DFT results

formula  space group  case  experiment  method  average volume per atom [A^3/atom]
Ta  Fm-3m  -  Ta (P-421m): volume 18.41 Å³/atom (diffraction)  r²SCAN  18.7
Na2AgBiSb2  P-4m2  -  -  RPBE  31.2
MoRh9  P-6m2  -  -  PET-OMat-S (machine-learned potential)  14.2
wurtzite GaSb  -  under 2 GPa pressure  -  r²SCAN  27.8
CsSnClIBr  P4/mmm  uniaxially strained by +2.4% along [100]  -  r²SCAN  41.9
ZrWS4  P2/m  -  -  rev-vdW-DF2  19.5
Be3CaO4  I-42m  -  -  r²SCAN  8.7
TiNiGeSi  Pmn21  -  -  optB88-vdW  14.4